Simulation summary

We ran HSE06 on NbS (P-6m2) (+2% biaxial strain in the (10-10) plane, other dimensions held) and found that its density of states within about 0.2 eV of the Fermi energy is 0.545 states/eV per atom, its ⟨vF⟩ is 6.594 10⁵ m/s, its strain-induced change in total energy is 17.97 meV atom⁻¹ and its mean biaxial stress (tension positive) is 9.019 GPa.
We ran HSE06 on tetragonal ordered ZnS0.75Se0.25 (P-4m2) and found that its calculated band gap is 3.1 eV.
Experiment gives GaO6Y3 (Cmc21) a = 8.843, b = 11.098, c = 5.398 Å (powder, 295 K, X-ray diffraction, on the paper's own axes). When orthorhombic GaO6Y3 (Cmc21) (+2% biaxial strain in the (001) plane) is calculated with HSE06, the cell length a is 9.007 Å, the unit-cell edge length b is 11.31 Å, the c lattice constant is 5.333 Å, the theoretical density is 5.289 g/cm³, the avg. NN distance rNN is 2.035 Å and the minimum first-shell coordination distance d_min of Y is 2.202 Å.
When triclinic S4SnTe (P-1) (-1% biaxial strain in the (100) plane) is calculated with SevenNet-l3i5+D3(BJ) (machine-learned potential), the volume is 23 Å^3/atom.
When Mn3NP (Cmcm) is calculated with MACE-MPA-0 (machine-learned potential), the bulk modulus K is 99 GPa.
We ran HSE06+D3(BJ) on triclinic C13H16Ru (P-1) (at 2 GPa) and found that its calculated band gap is 4.3 eV.
When triclinic C4H8N2O2Se (P-1) (-1.5% uniaxial strain along [010]) is calculated with HSE06+D3, the volume is 10 Å^3/atom.
When orthorhombic MoO8Ta2 (Cmm2) is calculated with GGA-PBEsol, the electron effective mass m* is 0.64 mₑ.
We ran vdW-DF-C09 on rhombohedral CuLa2O6Pd (R-3) and found that its density of states within about 0.2 eV of the Fermi energy is 0.461 states/eV per atom.
We ran r²SCAN on tetragonal FeNi9Zr2 (P4/mmm) and found that its magnetic moment per atom is 0.4 μB/atom.
When rhombohedral CdGeN2 (R-3m) is calculated with MACE-MPA-0 (machine-learned potential), the volume is 17 Å^3/atom.
When hexagonal Sb2Tl (P6/mmm) is calculated with MACE-MPA-0 (machine-learned potential), the volume is 30 Å^3/atom.
When rhombohedral F6FeNa (R-3) is calculated with PET-OMat-S (machine-learned potential) (remark: without LO-TO splitting), the highest optical phonon frequency at Γ is 613 cm^-1.
We ran GGA-PBEsol on SrNa2S2 (I4/mmm) (remark: doubtful) and found that its directional harmonic mean hole mass ⟨1/mh*⟩⁻¹ is 0.619 mₑ.
Experiment gives SnTa3 (Pm-3n) a volume of 18.36 Å³/atom (diffraction). We ran GGA-PBEsol on A15 SnTa3 and found that its volume is 18 Å^3/atom.
When orthorhombic CGe2Si2 (Imm2) is calculated with r²SCAN, the maximum distance from Ge to its first-shell neighbors is 2.374 Å.
We ran SevenNet-0 (machine-learned potential) on Rb2NbBr2I4 (C2/m) and found that its ΔHf is -1.2 eV/atom.
Measurements on CeSi (Pnma) find a volume of 24.42 Å³/atom (diffraction). When orthorhombic CeSi (Pnma) is calculated with SevenNet-l3i5 (machine-learned potential), the volume is 23 Å^3/atom.
We ran r²SCAN+D3(BJ) on monoclinic C5H5Br5 (P21/c) (at 8 GPa) and found that its calculated band gap is 3.6 eV.
We ran HSE06 on Sn2As2Te5 (P-3m1) (-1.5% biaxial strain in the (0001) plane, other dimensions held) (remark: doubtful) and found that its calculated minimum direct energy gap is 0.366 eV.
We ran GGA-PBEsol on orthorhombic Co6Si5Ti (Cmmm) and found that its cell length a is 3.991 Å, its unit-cell edge length b is 12.06 Å, its c lattice constant is 5.344 Å, its theoretical density is 6.996 g/cm³, its avg. NN distance rNN is 2.362 Å and its minimum first-shell coordination distance d_min of Ti is 2.439 Å.
Experimentally, O2Sn (P42/mnm) has a C33 of 449.6 GPa (cassiterite (rutile structure), 298 K), a C44 of 103.1 GPa (single crystal, 300 K), a Poisson's ratio of 0.29 (single crystal, Voigt-Reuss-Hill average of ultrasonic elastic constants), a longitudinal speed of sound of 7.05 km/s, a transverse speed of sound of 3.4 km/s (cassiterite) and a Debye temperature of 570 K. We ran WC on cassiterite (O2Sn) and found that its stiffness matrix element C33 is 375.7 GPa, its stiffness matrix element C44 is 79.61 GPa, its polycrystalline Poisson's ratio ν (Hill average) is 0.313, its vL (polycrystal) is 6.491 km/s, its transverse elastic wave velocity in the polycrystal is 3.384 km/s and its Debye temperature derived from elastic moduli is 484.6 K.
When trigonal Bi2SbTe3 (P-3m1) (-4.5% uniaxial strain along [0001]) is calculated with rev-vdW-DF2 (remark: doubtful), the strain-induced change in total energy is 7.561 meV atom⁻¹.
As measured, unstrained TiSe2 (1T, normal (undistorted) phase, P-3m1) has a band gap of 0.08 eV (single crystal, ARPES). We ran r²SCAN+rVV10 on TiSe2 (R-3m) (+0.8% biaxial strain in the (0001) plane) and found that its calculated band gap is 0.0 eV.
We ran PBEsol+DMFT on Cs2KMoBr6 (Fm-3m) and found that its maximum PM-phase persistent d-shell moment is 2.859 μB and its maximum equal-time d-shell moment is 3.056 μB.
We ran AM05 on FeNi7B4 (Cmm2) and found that its magnetic moment per atom is 0.1 μB/atom.
We ran r²SCAN on hexagonal Mn5Pt (P-62m) (on the lattice of Mn5Ni) and found that its calculated band gap is 0.0 eV.
We ran GGA-PBEsol on rhombohedral CrF6Mo (R-3) and found that its magnetic moment per atom is 0.8 μB/atom.
When orthorhombic ordered Cd0.5Zn0.5Se0.875Te0.125 (Pmm2) (+3% shear strain between [001] and [100]) is calculated with evGW@r²SCAN, the calculated band gap is 1.6 eV.
When rhombohedral AgBr6CuIr (R3) is calculated with optPBE-vdW (remark: doubtful: the smearing may have much effect on the result), the magnetic moment per atom is 0.1 μB/atom.
When cubic BiTe (Fm-3m) is calculated with WC+SOC, the density of states within about 0.2 eV of the Fermi energy is 0.561 states/eV per atom.
When monoclinic GaK3P2 (C2/c) is calculated with LMBJ (remark: doubtful), the directional harmonic mean hole mass ⟨1/mh*⟩⁻¹ is 3.211 mₑ.